Compound, Space group, System, observed, Theory, Remark, Result
hexagonal Mn9InGa2, "P-62m, #189", +1% (0001) biaxial strain, -, GGA-PBEsol, doubtful, a-axis length 4.550 Å; unit-cell parameter c 8.024 Å; crystallographic density Dx 8.641 g/cm3; mean NN distance 2.451 Å; shortest In–X distance (X in the first shell) 2.627 Å; distance from In to its farthest first-shell neighbor 2.653 Å
orthorhombic TaNbO4, "Cmmm, #65", -, -, r²SCAN, -, a-axis length 6.990 Å; lattice parameter b 6.999 Å; unit-cell parameter c 2.892 Å; crystallographic density Dx 7.929 g/cm3; mean NN distance 2.012 Å
CoNi3Si8, Cmmm, +1.5% uniaxial strain along [001], -, GGA-PBE, -, a-axis length 7.660 Å; lattice parameter b 10.67 Å; unit-cell parameter c 3.890 Å; crystallographic density Dx 4.800 g/cm3; mean NN distance 2.326 Å; shortest Si–X distance (X in the first shell) 2.308 Å
HfTe2, P-3m1, at 6 GPa, "HfTe2 (hexagonal, P-3m1) at ambient pressure: a = 3.95, c = 6.66 Å", PBE+D3(BJ), -, a-axis length 3.722 Å; unit-cell parameter c 6.288 Å; crystallographic density Dx 9.546 g/cm3; mean NN distance 2.818 Å; shortest Hf–X distance (X in the first shell) 2.818 Å; distance from Hf to its farthest first-shell neighbor 2.818 Å
cubic MnCoNiGe, "F-43m, #216", -, -, GGA-PBEsol, -, a-axis length 5.691 Å; crystallographic density Dx 8.836 g/cm3; mean NN distance 2.464 Å
orthorhombic Zr3TiO8, "Amm2, #38", P = 8 GPa, -, r²SCAN, -, a-axis length 3.522 Å; lattice parameter b 7.020 Å; unit-cell parameter c 10.24 Å; crystallographic density Dx 5.898 g/cm3; mean NN distance 2.006 Å; shortest O–X distance (X in the first shell) 1.939 Å
α-nickel(II) sulfide, -, +2.4% (0001) biaxial strain, "unstrained NiS (NiAs type, P63/mmc): density 5.5 g/cm³; unstrained NiS (β, hexagonal, P63/mmc): a = 9.62 Å", GGA-PBEsol, -, a-axis length 3.487 Å; unit-cell parameter c 4.971 Å; crystallographic density Dx 5.757 g/cm3; mean NN distance 2.366 Å; shortest Ni–X distance (X in the first shell) 2.366 Å; distance from Ni to its farthest first-shell neighbor 2.485 Å
CaBe2Ge2-type LaNi2As2, -, -3.6% (001) biaxial strain, "unstrained LaNi2As2 (tetragonal CaBe2Ge2-type, P4/nmm): c = 9.47 Å (diffraction)", GGA-PBE, -, a-axis length 4.119 Å; unit-cell parameter c 9.876 Å; crystallographic density Dx 8.050 g/cm3; mean NN distance 2.553 Å; shortest Ni–X distance (X in the first shell) 2.393 Å; distance from Ni to its farthest first-shell neighbor 2.447 Å
orthorhombic TaMoSn2S8, "Pmm2, #25", +1% (010) biaxial strain, -, r2SCAN+D3(BJ), -, a-axis length 3.456 Å; lattice parameter b 11.98 Å; unit-cell parameter c 6.221 Å; crystallographic density Dx 4.967 g/cm3; mean NN distance 2.477 Å; shortest Ta–X distance (X in the first shell) 2.469 Å
monoclinic Ni2PI, "Cm, #8", -, -, GGA-PBE, -, a-axis length 6.522 Å; lattice parameter b 3.714 Å; unit-cell parameter c 6.113 Å; crystallographic density Dx 6.250 g/cm3; mean NN distance 2.316 Å; angle between the a and c axes of the conventional cell 99.02 degrees
orthorhombic GaAl3As4, "Amm2, #38", -2.4% (100) biaxial strain, -, GGA-PBEsol, -, a-axis length 4.084 Å; lattice parameter b 7.838 Å; unit-cell parameter c 11.07 Å; crystallographic density Dx 4.221 g/cm3; mean NN distance 2.421 Å; shortest As–X distance (X in the first shell) 2.419 Å
monoclinic HfO2, P21/c, +1.5% biaxial strain in the (001) plane, "HfO2 (P21/c): a = 5.117, b = 5.175, c = 5.291 Å (on the paper's own axes); unstrained HfO2 (monoclinic, baddeleyite type, P21/c): density 10.108 g/cm³ (298 K, X-ray density)", GGA-PBEsol, -, a-axis length 5.176 Å; lattice parameter b 5.252 Å; unit-cell parameter c 5.205 Å; crystallographic density Dx 10.04 g/cm3; mean NN distance 2.094 Å; shortest Hf–X distance (X in the first shell) 2.064 Å
monoclinic Tl2Mn4O9, "C2/m, #12", -, -, PBE+U, -, a-axis length 19.27 Å; lattice parameter b 3.911 Å; unit-cell parameter c 11.78 Å; angle between the a and c axes of the conventional cell 113.9 degrees
orthorhombic Fe5Ga3Sn2, "Cmcm, #63", -, -, GGA-PBE, -, a-axis length 4.234 Å; lattice parameter b 12.26 Å; unit-cell parameter c 11.67 Å
monoclinic BaSrP4O12, "P2/m, #10", -, -, GGA-PBEsol, -, a-axis length 4.585 Å; lattice parameter b 7.944 Å; unit-cell parameter c 5.652 Å; crystallographic density Dx 4.362 g/cm3; mean NN distance 1.812 Å; angle between the a and c axes of the conventional cell 90.13 degrees
tetragonal Fe2Pt3Ni3, "P4mm, #99", -, -, GGA-PBEsol, -, a-axis length 3.745 Å; unit-cell parameter c 7.169 Å; crystallographic density Dx 14.41 g/cm3; mean NN distance 2.519 Å; shortest Ni–X distance (X in the first shell) 2.453 Å; distance from Ni to its farthest first-shell neighbor 2.649 Å
rhombohedral Y3LuO6, "R3, #146", -, -, GGA-PBE, -, a-axis length 5.763 Å; unit-cell parameter c 15.12 Å; crystallographic density Dx 6.160 g/cm3; mean NN distance 2.224 Å; shortest Y–X distance (X in the first shell) 2.231 Å; distance from Y to its farthest first-shell neighbor 2.361 Å
K2NiF4-type strontium orthotitanate, -, -, "a = 3.88, c = 12.6 Å (K2NiF4 type, X-ray diffraction), density 4.7 g/cm³", GGA-PBE, -, a-axis length 3.924 Å; unit-cell parameter c 12.68 Å; crystallographic density Dx 4.883 g/cm3; mean NN distance 2.126 Å; shortest Ti–X distance (X in the first shell) 1.962 Å; distance from Ti to its farthest first-shell neighbor 2.004 Å
monoclinic FeCd13, "C2/m, #12", +3% uniaxial strain parallel to [010], -, GGA-PBEsol, -, a-axis length 11.68 Å; lattice parameter b 8.666 Å; unit-cell parameter c 5.656 Å; crystallographic density Dx 8.963 g/cm3; mean NN distance 2.854 Å; shortest Cd–X distance (X in the first shell) 2.828 Å
monoclinic WVO4, "P2_1/c, #14", +1.6% (010) biaxial strain, -, GGA-PBE, -, a-axis length 5.659 Å; lattice parameter b 4.642 Å; unit-cell parameter c 5.700 Å; crystallographic density Dx 7.409 g/cm3; mean NN distance 1.970 Å; shortest W–X distance (X in the first shell) 1.947 Å
Si3C2Ge, P3m1, -, -, GGA-PBEsol, -, a-axis length 3.181 Å; unit-cell parameter c 8.783 Å; crystallographic density Dx 3.902 g/cm3; mean NN distance 1.974 Å; shortest Ge–X distance (X in the first shell) 2.330 Å; distance from Ge to its farthest first-shell neighbor 2.414 Å
trigonal ScGe2SbTe5, "P3m1, #156", -1.5% (0001) biaxial strain, -, rev-vdW-DF2, -, a-axis length 4.150 Å; unit-cell parameter c 17.27 Å; crystallographic density Dx 6.123 g/cm3; mean NN distance 2.916 Å; shortest Te–X distance (X in the first shell) 2.874 Å; distance from Te to its farthest first-shell neighbor 3.256 Å
ScPb2TaO6, Amm2, -, -, GGA-PBEsol, -, a-axis length 8.099 Å; lattice parameter b 5.765 Å; unit-cell parameter c 5.839 Å; crystallographic density Dx 8.969 g/cm3; mean NN distance 2.044 Å
tetragonal Na2La2Si3O10, "I4/mmm, #139", -, -, r²SCAN, -, a-axis length 3.527 Å; unit-cell parameter c 29.37 Å; crystallographic density Dx 5.162 g/cm3; mean NN distance 1.892 Å; shortest Na–X distance (X in the first shell) 2.282 Å; distance from Na to its farthest first-shell neighbor 2.507 Å
orthorhombic SrCrNiO4, "Pmmn, #59", -, -, PBE+U, -, a-axis length 5.981 Å; lattice parameter b 11.59 Å; unit-cell parameter c 5.178 Å
trirutile WV2O6, -, -, "a = 4.629, c = 8.912 Å (trirutile, X-ray powder diffraction)", PBE+U, -, a-axis length 4.690 Å; unit-cell parameter c 9.214 Å
Ta2NbWO8, C2/m, -2.4% biaxial strain in the (001) plane, -, GGA-PBE, -, a-axis length 9.718 Å; lattice parameter b 5.561 Å; unit-cell parameter c 5.115 Å; crystallographic density Dx 9.211 g/cm3; mean NN distance 2.006 Å; shortest Nb–X distance (X in the first shell) 2.023 Å
cubic Sr2ScReO6, "Fm-3m, #225", -, -, GGA-PBEsol, -, a-axis length 7.972 Å; crystallographic density Dx 6.587 g/cm3; mean NN distance 2.122 Å; shortest O–X distance (X in the first shell) 1.933 Å; distance from O to its farthest first-shell neighbor 2.053 Å
orthorhombic Li2AgAlN2, "Pmn2_1, #31", P = 6 GPa, -, GGA-PBE, -, a-axis length 3.166 Å; lattice parameter b 8.100 Å; unit-cell parameter c 4.757 Å; crystallographic density Dx 4.812 g/cm3; mean NN distance 1.964 Å; shortest Ag–X distance (X in the first shell) 2.304 Å
SnGeSi4, Imm2, -, -, GGA-PBEsol, -, a-axis length 3.992 Å; lattice parameter b 3.998 Å; unit-cell parameter c 16.98 Å; crystallographic density Dx 3.721 g/cm3; mean NN distance 2.421 Å; shortest Sn–X distance (X in the first shell) 2.546 Å
Zr3Mn8Si, P3m1, no spin, -, GGA-PBEsol, -, a-axis length 4.776 Å; unit-cell parameter c 7.926 Å; crystallographic density Dx 7.862 g/cm3; mean NN distance 2.474 Å
tetragonal CuSn5O6, "P4mm, #99", -2.4% (001) biaxial strain, -, rev-vdW-DF2, -, a-axis length 3.749 Å; unit-cell parameter c 14.24 Å; crystallographic density Dx 6.248 g/cm3; mean NN distance 2.145 Å; shortest O–X distance (X in the first shell) 1.921 Å; distance from O to its farthest first-shell neighbor 2.236 Å